1. GeSeTe, 2D sheet: DFT (PBEsol) calculated band gap 0.0 eV
2. LaO₁₂Sc₂Y₅ (space group P1), at 9 GPa: DFT (PBEsol) onset of strong absorption (10 per μm) 4.938 eV, reflectance at 589 nm 13.57 %, refractive index at 589 nm 2.167, extinction coefficient at 589 nm 0.000, refractive index at 193 nm 2.642, extinction coefficient at 193 nm 1.103
3. VCo2Ga (space group P4/mmm), P4/mmm order with 67% unlike pairs: PET-OMat-S (machine-learned potential) volume 12 Å³ per atom [observed: VCo2Ga (Fm-3m): volume = 12.08 Å³/atom (diffraction)]
4. LaNi (space group Cmcm), -2% biaxial strain in the (001) plane: DFT (r2SCAN) lattice constant a 3.746 Å, lattice constant b 10.78 Å, lattice constant c 4.436 Å, density 7.323 g/cm³, mean distance to the nearest neighbour 2.830 Å, shortest distance from La to its first shell of neighbours 2.921 Å [observed: LaNi (Cmcm): a = 3.907, b = 10.81, c = 4.396 Å (on the paper's own axes)]
5. MnO₈V₃Zn₂ (space group R3̄m), -0.75% biaxial strain in the (0001) plane: BEEF-vdW density of states within about 0.4 eV of the Fermi level 0.529 states/eV per atom, spin polarisation near the Fermi level 84.14 %, largest spin moment on one atom 3.851 μB
6. S₂SeTeTi₂ (space group Pm): hybrid DFT (HSE06) (remark: doubtful: it includes the strain energy of another functional's geometry) formation energy -1.1 eV per atom
7. Ca₃O₇Sc₂ (space group I4/mmm), on the lattice of Ba3Sc2O7: DFT (r2SCAN) (remark: doubtful: the average over energy may be far from the value at the Fermi level itself, and can even change the other way) density of states within about 0.4 eV of the Fermi level 0.949 states/eV per atom
8. Mg2CdZnSe4 (space group Cm): r²SCANh calculated band gap 2.6 eV
9. MoO₆Pb₃ (space group C2/m), -1% biaxial strain in the (001) plane: DFT (r2SCAN) mean electron effective mass 0.71 electron masses
10. Ir₃MnPt (space group R3m), at 2.5 GPa: BLYP density of states within about 0.2 eV of the Fermi level 1.093 states/eV per atom, spin polarisation near the Fermi level 4.52 %, largest spin moment on one atom 1.195 μB
11. MoO₄Zn (space group C2/c): hybrid DFT (HSE06) (remark: doubtful: it includes the strain energy of another functional's geometry) formation energy -1.8 eV per atom [observed: MoO4Zn (P-1): formation enthalpy = -1139.7 kJ/mol]
12. F₂HNa (space group R3̄m): N12 formation energy -2.3 eV per atom [observed: formation enthalpy = -920.5 kJ/mol (298.15 K, evaluated thermochemical table)]
13. S (space group Cmcm), at 6 GPa: r²SCAN+D3(BJ) hole mass (harmonic mean over directions) 0.367 m_e
14. AuCaCd₃ (space group I4mm): hybrid DFT (HSE06) density of states within about 0.2 eV of the Fermi level 0.441 states/eV per atom
15. SrNi2Si2 (space group I4/mmm): vdW-DF3-opt2 volume 16 Å³ per atom
16. AlMn (space group Pm3̄m), +1.5% uniaxial strain along [111], other dimensions held: DFT (PBEsol) net magnetic moment 0.9 μB per atom
17. NbSTe (space group Cm), at 3 GPa: r²SCAN+rVV10 longest distance from S to its first shell of neighbours 2.522 Å, change in volume -6.578 %
18. Co₇Rh (space group P6̄m2), +2.4% biaxial strain in the (11-20) plane: hybrid DFT (HSE06) net magnetic moment 1.8 μB per atom
19. Ca2Ir4ZnGe3 (space group P-4m2): DFT (PBEsol) (remark: without LO-TO splitting) highest zone-center phonon frequency 289 cm⁻¹
20. Ba₂NbO₆Tl (space group Fm3̄m): hybrid DFT (HSE06) calculated band gap 3.8 eV
21. MoReSe₄ (space group P2₁/m): rev-vdW-DF2 formation energy -0.4 eV per atom
22. Al₃As₃Ga₄N₄ (space group R3m): DFT (PBEsol) density of states within about 0.4 eV of the Fermi level 0.146 states/eV per atom
23. C₄H₆O₂ (space group P2₁/c), at 3 GPa: evGW0@r²SCAN calculated smallest direct gap 8.908 eV
24. Rh₇W (space group Fm3̄m): r²SCAN+rVV10 density of states within about 0.2 eV of the Fermi level 0.871 states/eV per atom